First-principles data

* rhombohedral ZrTiSe2H2Br2 in R3m, -0.75% (0001) biaxial strain: PET-OMat-S+D3(BJ) (machine-learned potential) volume 17 Å³ per atom
* cubic yttrium bismuth sulfide (Y2BiS) in Fd-3m: GGA-PBEsol volume 25 Å³ per atom
* trigonal SrCu2GeS4 in P3221: MS0 volume 21 Å³ per atom [measured: SrCu2GeS4 (P32): volume = 20.81 Å³/atom (diffraction)]
* tetragonal strontium scandium oxide (Sr2Sc2O5) in P4/mmm, -2.25% (100) biaxial strain: GGA-PBEsol volume 14 Å³ per atom
* trigonal cesium yttrium scandium selenide (Cs2YScSe4) in P-3m1: HSE volume 31 Å³ per atom
* A15 Nb3Ir, -1% strain applied along the [111] axis: GGA-PBEsol volume 17 Å³ per atom [measured: unstrained Nb3Ir (Pm-3n): volume = 16.89 Å³/atom (diffraction)]
* cubic lithium hafnium rhodium germanide (LiHfRhGe) in F-43m: PET-OMAD-S (machine-learned potential) volume 15 Å³ per atom
* Sn2Ge2Si3 in R3m: SevenNet-l3i5 (machine-learned potential) volume 25 Å³ per atom